DFT-LDA predicts that monoclinic ordered Hf$_{0.5}$Zr$_{0.5}$O$_2$ (#7) (+1% isotropic strain within the (010) plane) has a calculated lowest direct bandgap of 3.777 eV.
SevenNet-0+D3(BJ) (machine-learned potential) predicts that monoclinic HfPtS$_4$ (#10) (+0.75% isotropic strain within the (100) plane) has an E$_{strain}$ of 0.816 meV atom⁻¹ and an average of the two in-plane principal stresses (tension taken as positive) of 0.918 GPa.
CHGNet 0.3.0 (machine-learned potential) gives tetragonal CrN (#139) a bulk modulus B of 158 GPa. Experiment gives CrN (Pnma) a bulk modulus of 243 GPa (zero-pressure modulus from compression).
GGA-PBE predicts that orthorhombic ordered W$_{0.25}$Mo$_{0.75}$N (#42) (ε_[010] = +1.6%, uniaxial) has a N(E) within ~0.2 eV of E$_F$ of 0.559 states/eV per atom.
GGA-PBE gives hexagonal Ge$_3$C (#186) (+0.75% isotropic strain within the (0001) plane) an ε$_{zz}$ (z normal to the (0001) plane) of -0.289 %.
DFT-LDA gives monoclinic SnZnO$_2$ (#11) a directional harmonic mean hole mass ⟨1/m$_h$*⟩⁻¹ of 1.370 m₀.
SevenNet-0 (machine-learned potential) predicts that cubic Sr$_2$PbSnO$_6$ (#225) has a V/N of 15 A^3/atom.
rev-vdW-DF2 gives rhombohedral Ge$_2$InSbTe$_5$ (#160) (remark: doubtful) a N(E) within ~0.2 eV of E$_F$ of 0.267 states/eV per atom.
r²SCAN gives tetragonal Rb$_3$NbO$_8$ (#121) (-1.5% isotropic strain within the (100) plane) a calculated lowest direct bandgap of 3.531 eV.
GGA-PBEsol gives orthorhombic ordered Sn$_{0.5}$Si$_{0.5}$O$_2$ (#65) (-3% isotropic strain within the (001) plane) a longest Si–X distance (X = first-shell neighbor) of 1.876 Å and an ε$_{zz}$ (z normal to the (001) plane) of 2.253 %.
PET-MAD-S 1.6 (machine-learned potential) predicts that hexagonal ordered Hf$_{0.5}$Ti$_{0.5}$N (#187) (remark: without LO-TO splitting) has an ω$_{max}$(Γ) of 681 1/cm.
r²SCAN gives orthorhombic ScVH$_2$ (#47) (in the unit cell of ScNbH$_2$) a N(E) within ~0.2 eV of E$_F$ of 0.490 states/eV per atom.
PET-MAD-S 1.6 (machine-learned potential) predicts that rhombohedral PbCd$_3$S$_4$ (#160) (remark: without LO-TO splitting) has an ω$_{max}$(Γ) of 298 1/cm.
HSE06@PBE predicts that tetragonal Ga$_2$AlAs$_3$ (#119) (under biaxial strain of +3% in the (001) plane, other dimensions fixed) has a calculated lowest direct bandgap of 0.732 eV.
DFT-LDA predicts that trigonal In$_2$GaSeS$_3$ (#156) (ε_[11$\bar{2}$0] = +4.5%, uniaxial) has a N(E) within ~0.2 eV of E$_F$ of 0.415 states/eV per atom.
SevenNet-l3i5 (machine-learned potential) gives cubic AgCuCoSn (#216) (under 10 GPa pressure) a V/N of 14 A^3/atom.
GGA-PBE predicts that TiC (Fm-3m) (on the lattice of VC) has an average distance from each atom to its closest neighbor of 2.079 Å and a Ti-site bond length averaged over the 6 nearest neighbours of 2.079 Å.
revPBE predicts that tetragonal SrCu$_2$As$_2$ (#139) has a N(E) within ~0.2 eV of E$_F$ of 0.363 states/eV per atom.
PET-MAD-S 1.6 (machine-learned potential) predicts that rhombohedral ordered In$_{0.6}$Al$_{0.4}$P (#160) has a V/N of 24 A^3/atom.
vdW-DF-C09 predicts that TaVS2Se2 (P3m1) (at 1.5 GPa) has a net magnetization of 0.1 μ_B/atom.
GGA-PBEsol predicts that rhombohedral ScInO$_3$ (#155) (ε_[1$\bar{1}$00] = +0.5%, uniaxial) has an E$_{strain}$ of 0.194 meV atom⁻¹ and an axial stress under uniaxial loading (tensile positive) of 0.964 GPa.
GGA-PBEsol gives Cs2ZrBr3I3 (R3m) (+2% biaxial strain in the (0001) plane) a V/N of 40 A^3/atom.
B3LYP gives orthorhombic Y$_2$TiO$_5$ (#63) a calculated lowest direct bandgap of 5.135 eV.
PET-OMat-S (machine-learned potential) gives trigonal MgCd$_2$Hg$_3$Se$_6$ (#156) (uniaxial [1$\bar{1}$00] strain of +3%, laterally clamped) an E$_{strain}$ of 5.538 meV atom⁻¹ and an axial stress under uniaxial loading (tensile positive) of 1.939 GPa.
LAK predicts that cubic ordered Sn$_{0.75}$Si$_{0.25}$C (#215) (-1.6% isotropic strain within the (001) plane) has a calculated energy gap of 2.2 eV.
GGA-PBE gives trigonal CaMg$_2$Bi$_2$ (#164) (+0.5% isotropic strain within the (0001) plane) an electron effective mass m* of 0.04 m₀.
r²SCAN predicts that Pr3AlC (Pm-3m) has a V/N of 26 A^3/atom.
PBE+D3(BJ) gives Zn2PCl (P3m1) (+1.5% biaxial strain in the (0001) plane) a lattice parameter along the a axis of 4.010 Å, a lattice parameter c of 6.455 Å, a density of 3.643 g cm⁻³, an average distance from each atom to its closest neighbor of 2.349 Å, a shortest center-to-vertex distance in the P coordination polyhedron of 2.252 Å and a longest P–X distance (X = first-shell neighbor) of 2.322 Å.
GGA-PBE predicts that MnZrO3 (R3c) (-3% biaxial strain in the (0001) plane, other dimensions held) has an average distance from each atom to its closest neighbor of 2.035 Å, a shortest center-to-vertex distance in the Zr coordination polyhedron of 2.034 Å and a longest Zr–X distance (X = first-shell neighbor) of 2.166 Å.
GGA-PBE predicts that cubic NiS (#225) (ε_[111] = +3%, uniaxial) (remark: doubtful) has a N(E) within ~0.4 eV of E$_F$ of 0.678 states/eV per atom.
r²SCAN gives InGaPAs (R3m) a calculated energy gap of 0.3 eV.
r²SCAN predicts that monoclinic NaNi$_3$O$_2$F$_6$ (#14) has a net magnetization of 0.6 μ_B/atom.